Computed values

According to SevenNet-l3i5+D3(BJ) (machine-learned potential), OsNbLiSi (space group F4̄3m) (remark: without LO-TO splitting) has a highest zone-center phonon of 425 cm⁻¹. According to PET-OMAD-S (machine-learned potential), Pb3CdSe4 (space group C2/m) (remark: without LO-TO splitting) has a highest zone-center phonon of 149 cm⁻¹. According to HSE06+D3, TiClI₃ (space group P6₃mc) (at 1.5 GPa) (remark: without LO-TO splitting) has a highest zone-center phonon of 473 cm⁻¹. At the GGA-PBEsol level, ordered Nb₀.₅Ta₀.₅SiC₂ (space group P3m1) (remark: without LO-TO splitting) shows a highest zone-center phonon of 711 cm⁻¹. At the MACE-MPA-0 (machine-learned potential) level, Ag₂Y₂Te (space group P6̄m2) (remark: without LO-TO splitting) shows a highest zone-center phonon of 186 cm⁻¹. At the MACE-MPA-0 (machine-learned potential) level, D022 Ni₃V (remark: without LO-TO splitting) shows a highest zone-center phonon of 250 cm⁻¹. According to HSE06 hybrid DFT, Ag₂AuMg₃ (space group P4/mmm) (remark: without LO-TO splitting) has a highest zone-center phonon of 253 cm⁻¹. According to r2SCAN meta-GGA, SnHfGe₂O₈ (space group Imm2) (remark: without LO-TO splitting) has a highest zone-center phonon of 847 cm⁻¹. At the rVV10 level, C₂Br₄S₂ (space group P2₁/c) (on the lattice of C2Cl4S2) (remark: without LO-TO splitting) shows a highest zone-center phonon of 768 cm⁻¹. At the EAM (force field) level, Cu₂Ni (space group C2/m) (remark: without LO-TO splitting) shows a highest zone-center phonon of 293 cm⁻¹. According to GGA-PBEsol, pyrite-type SiO2 (space group Pa-3) (remark: without LO-TO splitting) has a highest zone-center phonon of 807 cm⁻¹. As measured, SiO2 (P42/mnm) has a highest zone-centre phonon of 966.2 cm⁻¹ (Raman). According to SevenNet-0 (machine-learned potential), CaBaB₂O₅ (space group C2) (remark: without LO-TO splitting) has a highest zone-center phonon of 1294 cm⁻¹. At the GGA-PBEsol level, RbLiSnCl6 (space group P312) (at 1 GPa) (remark: without LO-TO splitting) shows a highest zone-center phonon of 328 cm⁻¹. According to GGA-PBEsol, AlBN₂ (space group Pmn2₁) (at 16 GPa) (remark: without LO-TO splitting) has a highest zone-center phonon of 1049 cm⁻¹. According to MACE-MPA-0 (machine-learned potential), Sn₂NbBa₃O₉ (space group P3̄m1) (remark: without LO-TO splitting) has a highest zone-center phonon of 562 cm⁻¹. At the HSEsol level, Cu₂LaMgP₂ (space group P3̄m1) (remark: without LO-TO splitting) shows a highest zone-center phonon of 316 cm⁻¹. At the DFT-LDA level, rock-salt cadmium(II) selenide (at 1 GPa) (remark: without LO-TO splitting) shows a highest zone-center phonon of 114 cm⁻¹. In the lab, CdSe (P63mc) at ambient pressure shows a zone-centre TO phonon of 165 cm⁻¹. According to GGA-PBEsol, AuTa₅ (space group Cmmm) (remark: without LO-TO splitting) has a highest zone-center phonon of 184 cm⁻¹. At the PET-OMat-S (machine-learned potential) level, Ca₂SrSi (space group P4/mmm) (remark: without LO-TO splitting) shows a highest zone-center phonon of 194 cm⁻¹. At the PET-OMat-S (machine-learned potential) level, GaInMnTe₄ (space group I4̄) (on the lattice of MgInGaTe4) (remark: without LO-TO splitting) shows a highest zone-center phonon of 189 cm⁻¹. At the GGA-PBEsol level, BaP (space group P6̄2m) (remark: without LO-TO splitting) shows a highest zone-center phonon of 436 cm⁻¹. At the PET-OMAD-S (machine-learned potential) level, InSc₇ (space group Fm3̄m) (remark: without LO-TO splitting) shows a highest zone-center phonon of 215 cm⁻¹. According to GGA-PBEsol, Sr4SnTe5 (space group I4/mmm) (-0.75% uniaxial strain along [001]) (remark: without LO-TO splitting) has a highest zone-center phonon of 146 cm⁻¹. At the r2SCAN meta-GGA level, MoCr5 (space group C2/m) (remark: without LO-TO splitting) shows a highest zone-center phonon of 359 cm⁻¹.